First-principles data

r2SCAN gives trigonal PbHgSeTe [P3m1, trigonal] a calculated E_g (direct) of 0.467 eV. SevenNet-0 (machine-learned potential) predicts that orthorhombic WCr2B3 [Cmcm, orthorhombic] (remark: without LO-TO splitting) has a highest-frequency Γ mode without LO–TO splitting of 788 cm⁻¹. MACE-MPA-0 (machine-learned potential) predicts that monoclinic RhCu3Al8 [C2, monoclinic] has a volume of 15.1 Å^3/atom. HSE06@PBE predicts that trigonal YGa2Al3N6 [P3m1, trigonal] (under biaxial strain of +2% in the (11-20) plane) has a calculated E_g (direct) of 3.002 eV. rev-vdW-DF2 gives W2Se3Te [P3m1] (-1.2% uniaxial strain along [1-100]) a calculated E_g (direct) of 1.192 eV. PBE+D3(BJ) gives hexagonal tungsten disulfide (WS2) [P6_3/mmc, hexagonal] (under biaxial strain of +1.5% in the (0001) plane) a static dielectric constant ε_0 of 11.8. PBE predicts that orthorhombic Pt2GeSi [Pmc2_1, orthorhombic] (under biaxial strain of +1.5% in the (001) plane) has a maximum first-shell bond length around platinum of 3.037 Å and an ε_⊥ (normal to the (001) plane) of -1.407 %. r2SCAN gives orthorhombic HfZrV2Si4 [Pmm2, orthorhombic] (lattice fixed to that of HfZrTi2Si4) a DOS within ~0.2 eV of E_F of 0.457 states/eV per atom. PBEsol gives SrRuO3 [Pnma] (+1.2% biaxial strain in the (100) plane) a calculated band gap of 0.00 eV. In the lab, unstrained SrRuO3 (Pnma) shows a band gap of 0 eV (a metal, no gap). PBE predicts that cubic NdNiAl3 [Pm-3m, cubic] has a volume of 18.2 Å^3/atom. GW (G0W0@PBE) predicts that trigonal magnesium germanium nitride (MgGeN2) [P3m1, trigonal] (biaxially strained by +1% in the (0001) plane, cell otherwise fixed) has a calculated E_g (direct) of 1.097 eV. In experiments on MgGeN2 (Pna21), the band gap is 4.28 eV (film, optical transmittance). PBE gives orthorhombic Nb2TiVO8 [Cmm2, orthorhombic] a DOS within ~0.4 eV of E_F of 0.428 states/eV per atom, a near-E_F spin polarization of 56.24 % and a maximum site-projected spin moment of 1.822 μB. EAM (force field) gives orthorhombic Fe4Co2PtNi [Amm2, orthorhombic] ([100] axis strained uniaxially by -1.2%) (remark: doubtful: it relaxed to a cell whose proportions differ from the given one's by over 8%) a volume of 11.4 Å^3/atom. PBE gives rhombohedral In3AlP2As2 [R3m, rhombohedral] ([1-100] axis strained uniaxially by -0.75%) a harmonic average of the effective mass of holes over crystal directions of 0.083 m0, an E_strained − E_unstrained of 0.399 meV/atom and a uniaxial stress (+ tensile, − compressive) of -0.630 GPa. GW (G0W0@PBE) predicts that GaAlAsSb [P3m1] (-0.8% biaxial strain in the (0001) plane) has a calculated band gap of 0.85 eV. PBE+D3(BJ) predicts that monoclinic Cd3Hg2S2Te3 [Cm, monoclinic] (under biaxial strain of +1.5% in the (001) plane) has an E_strained − E_unstrained of 1.678 meV/atom and an average in-plane normal stress (+ tensile, − compressive) of 0.567 GPa. r2SCAN gives a two-dimensional crystal of Bi2SSeTe (remark: doubtful) a CBM depth below vacuum of 4.62 eV. PET-MAD-S 1.6 (machine-learned potential) predicts that W3Ge2Si4 [Fmm2] (+0.8% biaxial strain in the (010) plane) has an E_strained − E_unstrained of 2.572 meV/atom and an average in-plane normal stress (+ tensile, − compressive) of 3.745 GPa. PBEsol gives Y2HfGeO7 [Cm] a bulk modulus K of 113 GPa. LDA predicts that monoclinic In2Al2SbAs3 [Pm, monoclinic] has a Voigt–Reuss–Hill shear modulus of 31.42 GPa, an aggregate Young's modulus Y (VRH) of 80.69 GPa, a ν_VRH of 0.284, a hardness (Vickers, empirical estimate) of 4.744 GPa and a longitudinal wave velocity of the polycrystalline aggregate of 4.582 km/s. PBEsol predicts that Pb2ZrTiO6 [Pmm2] (+1% biaxial strain in the (001) plane) has a maximum first-shell bond length around lead of 2.932 Å and an ε_⊥ (normal to the (001) plane) of -1.416 %. PBEsol gives KSrZrNbO6 [P4/nmm] (+2.25% biaxial strain in the (001) plane) (remark: doubtful) an average electron effective mass of 0.44 m0. PBE gives orthorhombic SnGe2SiO8 [Cmm2, orthorhombic] a volume of 10.0 Å^3/atom. PET-OMat-S (machine-learned potential) predicts that orthorhombic iron disilicide (FeSi2) [Fmmm, orthorhombic] has a volume of 12.4 Å^3/atom. In the lab, FeSi2 (P4/mmm) shows a volume of 12.88 Å³/atom (diffraction). PBE predicts that a two-dimensional crystal of SnGe3Se4 (remark: doubtful) has a CBM depth below vacuum of 3.34 eV. PBE predicts that PtBi [Pm-3m] (remark: doubtful) has a mean magnitude of the group velocity on the Fermi surface of 9.928 10⁵ m/s. r2SCAN predicts that NaMnOF3 [P21] has a magnetic moment of 0.50 μB per atom. PBEsol gives orthorhombic TiMo2 [Fmmm, orthorhombic] a volume of 15.4 Å^3/atom. r2SCAN predicts that tetragonal Ge2CO2 [I-4m2, tetragonal] (under biaxial strain of -0.8% in the (001) plane) has a calculated band gap of 1.95 eV. rev-vdW-DF2 predicts that trigonal GeBi2Sb2Te7 [P-3m1, trigonal] (under biaxial strain of -1% in the (0001) plane) has an E_strained − E_unstrained of 1.546 meV/atom and an average in-plane normal stress (+ tensile, − compressive) of -0.695 GPa. LDA gives wurtzite gallium arsenide (biaxially strained by +2.4% in the (0001) plane, cell otherwise fixed) (remark: without LO-TO splitting) a highest-frequency Γ mode without LO–TO splitting of 260 cm⁻¹. In the lab, GaAs (P63mc) shows a highest zone-centre phonon of 267 cm⁻¹ (nanostructure, Raman scattering at room temperature). PBEsol gives orthorhombic Fe2Co3Ni3 [Pmmm, orthorhombic] (biaxially strained by +4.5% in the (001) plane, cell otherwise fixed) (remark: doubtful) an E_strained − E_unstrained of 57.24 meV/atom.